NiBaGe (001) (space group Cmce), film 11.6 angstroms in thickness by PBEsol → calculated band gap 0.0 eV
Ga₅RhZr₃ (space group P6̄2m) by HISS → calculated band gap 0.0 eV
U₄B₃C₅ (space group Pmm2) by HSE06 → calculated band gap 0.0 eV
Y2BiPS2 (space group P-4m2) by r²SCAN → calculated band gap 0.0 eV
Nb₂Se₃ (space group P3m1) by HISS → calculated band gap 0.0 eV [observed: Nb2Se3 (P21/m): band gap 0 eV (a metal, no gap)]
SnPb₂STe₂ (112̄0) (space group P3̄m1), film 4.4 angstroms in thickness by HSE06 → calculated band gap 1.7 eV
In₃Zr₃Sc, slab cut parallel to the (0001) plane, approximately 12 Å thick, indexed in the ordered unit cell, with Cd on the outermost In sites by PBEsol → calculated band gap 0.0 eV
InGa2AsSb2 (space group Cm), (010) surface, 8.6 Å film by PBEsol → calculated band gap 0.7 eV
TiY₈, slab cut parallel to the (100) plane, ~10 Å slab cut parallel to {110} of the cubic parent structure, with Sc occupying the outermost Y sites by LDA → calculated band gap 0.0 eV
Rb₂TeAt₆ (space group I4/m) by MS1 → calculated band gap 1.3 eV
Sb₂AsSe₂ (space group C2/m), isolated sheet, 2 ML by HSE06+D3 → calculated band gap 0.9 eV
InNi₂U₂ (100) (space group P4/mbm), film 11.2 angstroms in thickness by BEEF-vdW → calculated band gap 0.0 eV
SbSe₂ (space group R3̄m), isolated sheet, layer number N = 1 by LDA → calculated band gap 0.0 eV
In₂Ba₃O₄S₂ (space group I4/mmm) by HSE06 → calculated band gap 1.4 eV
IrCoLaGe₂ (100) (space group I4̄m2), film 6.1 angstroms in thickness by PBEsol → calculated band gap 0.0 eV
Zr₂Ge (space group I4/mcm) by HSE06 → calculated band gap 0.0 eV
Li₃As (trilithium arsenide) (space group P6₃/mmc) by GW (G0W0 from r2SCAN) → calculated band gap 1.4 eV
Bi₄Sc₃ZrCd₄ (space group I4̄2m) by PBEsol → calculated band gap 0.0 eV
TaHfTiSe₆ (space group Cm), isolated sheet, layer number N = 1 by r2SCAN+D3(BJ)+SOC → calculated band gap 0.0 eV
SnAu₂Ba₂ (010) (space group Immm), film 6.4 angstroms in thickness by r²SCAN → calculated band gap 0.2 eV
CoCuSnBi (space group P3m1), (11-20) surface, 6.1 Å film by HSE12 → calculated band gap 0.0 eV
PbCl2, (001) film, about 9 Å thick, with F for the outermost Cl by HSE06@PBE → calculated band gap 4.8 eV
Al₂InNi₃, slab cut parallel to the (110) plane, approximately 8 Å thick, indexed in the ordered unit cell, with Ga on the outermost Al sites by LDA → calculated band gap 0.0 eV
Ga₄P₃Sb (space group I4̄2m) by optPBE-vdW → calculated band gap 0.9 eV